DFT results

M06-SX run on Cs2HgSe in Fm-3m finished: calculated Eg (direct) = 2.712 eV
HSE06 hybrid DFT run on RbYS₂ in P6₃/mmc, (101̄0) biaxial strain, ε = +1.5% finished: calculated Eg (direct) = 4.039 eV, E_strain = 3.449 meV atom⁻¹, mean in-plane normal stress in the tension-positive convention = 1.318 GPa
HSEsol run on InGa₂P₃ in I4̄m2, under biaxial strain of +3% in the (001) plane, other dimensions fixed finished: calculated Eg (direct) = 1.533 eV
vdW-DF3-opt1 run on TlBiTe₂ in R3m finished: calculated Eg (direct) = 0.439 eV
DD-RSH-CAM run on SrCa₃S₄ in R3̄m finished: calculated Eg (direct) = 4.971 eV
rMGGAC run on K2Al2Se3Te in C2 finished: calculated Eg (direct) = 4.112 eV
PBE0 run on Pb₂SbBr in R3̄m (remark: doubtful: the run may have ended in a false, metastable or unconverged electronic or spin state) finished: calculated Eg (direct) = 0.209 eV
HSE06 hybrid DFT run on SrThF₆ in Fm3̄m finished: calculated Eg (direct) = 8.741 eV, G_VRH = 16.58 GPa, E_VRH = 44.34 GPa, elastic constant C11 = 119.5 GPa, elastic constant C12 = 8.26 GPa, elastic constant C44 = 5.02 GPa
TM run on CdBe₃S₃Se in Pmm2, uniaxial [100] strain of +1.5% finished: calculated Eg (direct) = 2.657 eV
HSE06 hybrid DFT run on YAgS2 in P2/m finished: calculated Eg (direct) = 3.017 eV
HSE06 hybrid DFT run on LiLuC in F4̄3m finished: calculated Eg (direct) = 1.502 eV, hole effective mass (harmonic mean over directions) = 0.771 m₀
HISS run on TiS₂ in P4₂/mnm, at 2 gigapascals (remark: doubtful) finished: calculated Eg (direct) = 0.639 eV
HSE06 hybrid DFT run on SiO2 in C2221, at 4 GPa finished: calculated Eg (direct) = 7.761 eV [experiment: SiO2 (P42/mnm) at ambient pressure: optical gap = 8.75 eV (single crystal, 290 K, optical absorption threshold)]
HISS run on TiSn3S3Se5 in P3m1, +1.6% uniaxial strain along [1-100], other dimensions held (remark: doubtful: the cells may differ in a second way, such as a distortion that only some of them made, so their differences needn't come from the stated change) finished: calculated Eg (direct) = 1.484 eV
HSE06 hybrid DFT run on Au2ZnSiS4 in Pmn21, -3.6% biaxial strain in the (001) plane finished: calculated Eg (direct) = 2.384 eV
HSE06 hybrid DFT run on Sc₃AlN₄ in I4/mmm, at 10 gigapascals finished: calculated Eg (direct) = 1.321 eV
HSE06 hybrid DFT run on SrCdOTe in P6₃mc finished: calculated Eg (direct) = 2.026 eV, hole effective mass (harmonic mean over directions) = 0.341 m₀, G_VRH = 20.93 GPa, E_VRH = 54.45 GPa, elastic constant C11 = 79.73 GPa, elastic constant C12 = 36.80 GPa
HSE06 hybrid DFT run on Na₃TeO₃F₃ in R3, at 12 gigapascals finished: calculated Eg (direct) = 5.292 eV
HISS run on InGa₃AlSb₅ in R3m, (0001) biaxial strain, ε = -1% finished: calculated Eg (direct) = 0.934 eV, E_strain = 2.418 meV atom⁻¹, mean in-plane normal stress in the tension-positive convention = -1.334 GPa
HSE06 hybrid DFT run on Mg6ZnO7 in Immm finished: calculated Eg (direct) = 5.590 eV
optB88-vdW run on Cs₂Rb₂CdP₂ in R3̄m, using the Cs₂K₂CdP₂ cell parameters finished: calculated Eg (direct) = 1.002 eV
HSE06 hybrid DFT run on CaO₃ in Aea2, (001) biaxial strain, ε = +0.5% finished: calculated Eg (direct) = 4.669 eV
HSE06 hybrid DFT run on LiSnP in P3m1 finished: calculated Eg (direct) = 2.229 eV
HSE06 hybrid DFT run on SrCuSeF in P4/nmm, using the SrCuSF cell parameters finished: calculated Eg (direct) = 2.919 eV [experiment: SrCuSeF (P4/nmm): optical gap = 2.8 eV (at an unstated temperature, by optical transmission, on a film)]